Computed values

DFT (PBE) gives MnWSn (space group P63/mmc) a net magnetic moment of 0.70 μB per atom.

DFT (r2SCAN) gives ScInN2 (space group P4/mmm) an elastic constant C33 of 315.8 GPa and an elastic constant C44 of 141.9 GPa.

PET-MAD-S 1.6 (machine-learned potential) gives ordered Cd0.5Zn0.5S (space group #115) a bulk modulus of 67 GPa.

DFT-LDA gives GeBiSbSe4 (space group #160) a formation energy of -0.27 eV per atom.

EAM (force field) gives Al6WTa (space group #187) a volume of 16.9 Å³ per atom.

CHGNet 0.3.0 (machine-learned potential) predicts that InAlN2 (space group P3m1) has a shear modulus (Hill average) of 56.47 GPa, a Young's modulus (Hill average) of 151.9 GPa, an elastic constant C11 of 249.8 GPa, an elastic constant C12 of 117.0 GPa, an elastic constant C13 of 112.8 GPa and an elastic constant C33 of 284.7 GPa.

DFT-LDA predicts that a two-dimensional structure of SnTiS2Se2 has a formation energy of -0.74 eV per atom.

DFT (PBE) gives AlInScN3 (space group #44) a hole mass (harmonic mean over directions) of 0.496 m_e.

PET-OMAD-S (machine-learned potential) gives GaTlPAs (space group #160) (on the lattice of InGaPAs) a lowest optical phonon at the zone centre (negative if imaginary) of 38.13 cm⁻¹.

SevenNet-0 (machine-learned potential) gives NbZrLaKO6 (space group #216) (at 2.5 GPa) a volume of 13.9 Å³ per atom.

DFT (PBEsol) predicts that ordered MgS0.25Se0.25Te0.5 (space group #111) has a lowest optical phonon at the zone centre (negative if imaginary) of 56.00 cm⁻¹.

GW (G0W0@PBEsol) predicts that Cu2InAlO4 (space group P2/m) has a theoretical smallest direct gap of 2.369 eV.

DFT (PBEsol) gives a two-dimensional structure of gallium(II) sulfide (+1.5% biaxial strain in its plane) a mean electron effective mass of 0.20 electron masses.

DFT (r2SCAN) predicts that ordered Ba0.5Sr0.5Zr0.5Ti0.5O3 (space group #216) (remark: doubtful) has a hole mass (harmonic mean over directions) of 1.199 m_e.

PBE+D3(BJ) predicts that antimony sulfide (space group #166) (+1% biaxial strain in the (0001) plane) has an energy relative to the unstrained cell of 1.565 meV/atom and a mean in-plane stress, positive in tension of 1.060 GPa.

DFT (PBEsol) gives Ni3CoSi4 (space group #6) (-1.5% biaxial strain in the (010) plane) a lattice constant a of 5.081 Å, a lattice constant b of 3.307 Å, a lattice constant c of 5.554 Å, a density of 6.181 g/cm³, a mean distance to the nearest neighbour of 2.254 Å and a shortest distance from Co to its first shell of neighbours of 2.239 Å.

DFT (PBEsol) predicts that ordered Au2PbP1.5Sb0.5 (space group #8) (+1% uniaxial strain along [100]) has a density of states within about 0.2 eV of the Fermi level of 0.346 states/eV per atom, an energy relative to the unstrained cell of 0.810 meV/atom and a uniaxial stress, positive in tension of 1.214 GPa.

DFT (r2SCAN) gives manganese silicon nitride (space group #33) (+1.2% biaxial strain in the (001) plane) a net magnetic moment of 0.00 μB per atom.

DFT-LDA gives BaSrHfTiO6 (space group Pmm2) (remark: doubtful) a hole mass (harmonic mean over directions) of 1.205 m_e.

CHGNet 0.3.0 (machine-learned potential) predicts that TaC (space group P63/mmc) (remark: without LO-TO splitting) has a highest zone-center phonon frequency of 443 cm⁻¹.

optB88-vdW gives V3Nb2Ta2N7 (space group #12) (remark: doubtful: it includes the strain energy of another functional's geometry) a formation energy of -1.36 eV per atom.

DFT (r2SCAN) predicts that beta-K2CO3 (space group C2/c) (+1.5% uniaxial strain along [010]) has a lattice constant a of 5.573 Å, a lattice constant b of 10.20 Å, a lattice constant c of 6.698 Å, a density of 2.457 g/cm³, a mean distance to the nearest neighbour of 1.773 Å and a shortest distance from O to its first shell of neighbours of 1.297 Å. As measured, unstrained K2CO3 (monoclinic, P21/c) has a density of 2.428 g/cm³.

SevenNet-0 (machine-learned potential) gives ordered Ba0.5Sr0.5TiO3 (space group #107) (+3% shear strain between [001] and [100]) (remark: doubtful: the reference from which the result counts may be unsound) an energy relative to the unstrained cell of 2.278 meV/atom.

hybrid DFT (HSE06) gives a two-dimensional structure of ordered Sn0.75Ge0.25S0.25Se0.5Te0.25 (on the lattice of Pb3GeSSe2Te) a theoretical band gap of 1.41 eV.

DFT (PBE) gives ordered Ta1.5Nb0.5O5 (space group #6) a lattice constant a of 3.868 Å, a lattice constant b of 3.886 Å, a lattice constant c of 13.15 Å, a density of 6.683 g/cm³, a mean distance to the nearest neighbour of 1.942 Å and a β of the conventional cell of 90.30 °.

DFT (PBEsol) predicts that ordered Ga0.5Al0.5N (space group #156) (+1% biaxial strain in the (0001) plane) (remark: without LO-TO splitting) has a highest zone-center phonon frequency of 692 cm⁻¹.

DFT-LDA gives NbZrC2 (space group P3m1) a density of states within about 0.4 eV of the Fermi level of 0.313 states/eV per atom.

PBEsol+D3(BJ) predicts that Ca3PI3 (space group #221) has a hole mass (harmonic mean over directions) of 0.368 m_e.

DFT-LDA predicts that HfTaTe4 (space group #10) (remark: doubtful: it includes the strain energy of another functional's geometry) has a formation energy of -0.53 eV per atom.

DFT (PBE) gives In2Sc2YN5 (space group #71) (+0.8% biaxial strain in the (001) plane) a mean electron effective mass of 0.15 electron masses.

DFT-LDA predicts that mercuric sulfide (space group #186) has a formation energy of -0.24 eV per atom. Experiment gives HgS (P3221) a formation enthalpy of -58 kJ/mol (at 298 K).

DFT (r2SCAN) predicts that AlSc2N3 (space group #12) (remark: doubtful: it includes the strain energy of another functional's geometry) has a formation energy of -1.88 eV per atom.